Simulation summary

compound, symmetry, case, functional, remark, result, experiment
tetragonal In2CO, "I-42d, no. 122", -, vdW-DF-cx, -, V/N 16.7 Å³/atom, -
trigonal Ir6CoFe2, "P-31m, no. 162", "+4.5% biaxial strain in the (0001) plane, other dimensions held", WC, -, density of electronic states g(E) within roughly 0.2 eV on either side of the Fermi level 1.075 states/eV per atom; spin polarization near the Fermi level -10.44 %; maximum local spin moment 2.742 μB, -
tetragonal Al3Cu4W, "I4/mmm, no. 139", -, DFT-PBEsol, without LO-TO splitting, maximum zone-center phonon frequency (no LO-TO splitting) 370 1/cm, -
tetragonal AsNbO4, "I4_1/a, no. 88", -, DFT (LDA), -, harmonic mean of the directional hole effective masses 1.035 m_e, -
monoclinic Rb2Te5, "C2/m, no. 12", -, DFT-HSE06, -, calculated energy gap 0.92 eV, -
monoclinic In3AuSr2, "Cm, no. 8", -, DFT-r2SCAN, -, room-temperature resistivity 45.2 μΩ·cm, -
NiRhF6, R-3, -1.2% biaxial strain in the (0001) plane, DFT-PBEsol, -, V/N 11.5 Å³/atom, -
cubic GaCu2Zr, "Fm-3m, no. 225", -, DFT-PBEsol, -, room-temperature resistivity 22.2 μΩ·cm, -
orthorhombic AuP, "Imma, no. 74", -, optB88-vdW, -, calculated energy gap 0.00 eV, -
tetragonal YGe2TaO8, "I-4m2, no. 119", -, DFT-r2SCAN, without LO-TO splitting, maximum zone-center phonon frequency (no LO-TO splitting) 910 1/cm, -
orthorhombic Na2AgRbSeS, "Imm2, no. 44", on the lattice of RbKNa2SeS, DD-r2SCANH, -, calculated direct band gap 2.114 eV, -
stannite Cu2CdSnSe4, I-42m, -, DFT-PBEsol, without LO-TO splitting, maximum zone-center phonon frequency (no LO-TO splitting) 224 1/cm, -
cubic CuRuAl2, "Fm-3m, no. 225", on the lattice of Ti2RuCu, DFT-HSE06, without LO-TO splitting, maximum zone-center phonon frequency (no LO-TO splitting) 275 1/cm, -
trigonal AlAg2La3, "P-3m1, no. 164", -, DFT-r2SCAN, -, theoretical density 6.545 g/cm^3; average nearest-neighbor distance ⟨dNN⟩ 3.242 angstrom; lattice parameter a 5.369 angstrom; c-axis length 6.703 angstrom; mean distance between the lanthanum site and the 14 closest atoms 3.533 angstrom, -
CuPt-ordered Ga2PAs, -, -0.5% biaxial strain in the (0001) plane, DFT-r2SCAN, -, calculated energy gap 1.50 eV, "unstrained GaP0.5As0.5 (alloy, F-43m): band gap 2.05 eV"
monoclinic GeSi4C, "Cm, no. 8", -, DFT-PBEsol, -, V/N 16.9 Å³/atom, -
monoclinic ZnN6, "P2_1/c, no. 14", -, DD-r2SCANH, -, calculated direct band gap 7.014 eV, -
monoclinic HfK2F4BrCl, "Cm, no. 8", -, rev-vdW-DF2, -, calculated direct band gap 5.238 eV, -
tetragonal HfSi5Mo2Ru4, "I4/mmm, no. 139", -, PET-OMAD-S (machine-learned potential), -, bulk modulus B 238 GPa, -
rhombohedral Na4KCl5, "R-3m, no. 166", -, DFT-r2SCAN, -, ΔHf -2.11 eV/atom, -
chalcopyrite MgSiP2, I-42d, -, r2SCAN+D3(BJ)-ATM, -, frequency of the highest optical mode at Γ in the computed cell 487.6 1/cm, -
rhombohedral ZnPd3CuHf, "R3m, no. 160", -, N12, -, ΔHf -0.38 eV/atom, -
Ga3AlBP5, R3m, -, vdW-DF3-opt1, -, effective mass of electrons 0.22 m_e, -
monoclinic AlGa2P2N, "Cm, no. 8", -, DFT-HSE06, -, calculated energy gap 1.29 eV, -
tetragonal Fe3WSi2, "P4/mmm, no. 123", -, revTPSS, -, density of electronic states g(E) within roughly 0.2 eV on either side of the Fermi level 0.471 states/eV per atom, -
orthorhombic In3P2As, "Imm2, no. 44", -, GFN1-xTB (tight binding), -, bulk modulus B 62 GPa, -
monoclinic Mg2K2SbP, "P2_1/m, no. 11", 2 + 2 superlattice, DFT-r2SCAN, doubtful, harmonic mean of the directional hole effective masses 0.595 m_e, -
orthorhombic nickel monoboride, "Pnma, no. 62", -, DFT-HSE06, doubtful: it includes the strain energy of another functional's geometry, ΔHf -0.22 eV/atom, "NiB (orthorhombic, Cmcm): formation enthalpy -46.4 kJ/mol (298 K)"
monoclinic Ag2SrSiSTe3, "Cm, no. 8", -, DFT-HSE06, -, ΔHf -0.68 eV/atom, -
orthorhombic AgPtSr6, "Amm2, no. 38", -, AM05, doubtful: it includes the strain energy of another functional's geometry, ΔHf -0.27 eV/atom, -
monoclinic CdCu2SiS4, "Pc, no. 7", -, DFT-HSE06, -, V/N 19.6 Å³/atom, CdCu2SiS4 (Pmn21): volume 19.24 Å³/atom (diffraction)
monoclinic VNb3O10, "Pm, no. 6", -, rVV10, -, ΔHf -2.73 eV/atom, -